r2SCAN+rVV10 run on ordered Sc2Te2.5Se0.5 (No. 12), (100) facet finished: workfunction = 5.00 eV
derived from HSE06, and from the study of doping limits (r2SCAN, against HSE06's band edges) run on ScGaO3 (No. 185) finished: width of the Fermi-level window between the doping limits = 3.47 eV
r²SCAN run on MnCdBi (No. 129) finished: ΔH_f = 0.02 eV atom⁻¹
BEEF-vdW run on Ag4Zn3Al2 (No. 2) finished: ΔH_f = -0.02 eV atom⁻¹
r2SCAN+rVV10 run on Nb3WMo (No. 12) finished: crystallographic density D_x = 10.99 g/cm3, E_compound − E_competing phases = 3 meV/atom, atomisation energy per atom = 6.98 eV atom⁻¹, Fermi-level density of states = 0.70 per eV per atom
HSE06 run on Ca4IrO6 (No. 167) finished: calculated band gap = 1.30 eV
HSE06 run on BaCaSn (No. 62) finished: calculated band gap = 0.61 eV
r²SCAN run on InB15As8P8 (No. 5), (001) facet (remark: may be polar) finished: E_surf = 1.49 J/m²
r2SCAN+U+rVV10 run on Li4Mo3O8 (No. 5), (001) facet finished: E_surf = 0.83 J/m²
LDA against the same structure relaxed again run on MgTaRu2 (No. 225), compare: structure finished: ΔE (LDA) relative to the lower-lying structure reported for this attempt = 4 meV/atom
RPBE run on AgCuZnSnTe4 (No. 82), (112) facet (remark: relaxed again to a volume 9% larger than its try's) finished: RPBE adsorption energy of H = -0.31 eV
a hybrid's calculation of manganese's light (HSE06 ΔSCF on r2SCAN+U's structure, scaled to measurement) run on MgGeTeO6 (R3) finished: photon energy of Mn(II) emission = 2.072 eV
r²SCAN run on V2Cr3Si3 (Ibam), (011) surface finished: E_surf = 2.05 J/m²
r²SCAN run on Er3Mn2Co7 (No. 166) finished: mean E_vac for a set of vacancies = 1.77 eV
r2SCAN+D4 run on Ta2NbTe6 (No. 12) finished: bulk modulus K = 37 GPa
r2SCAN+rVV10 run on In5Se (No. 12) finished: shear modulus G = 14 GPa, E = 37 GPa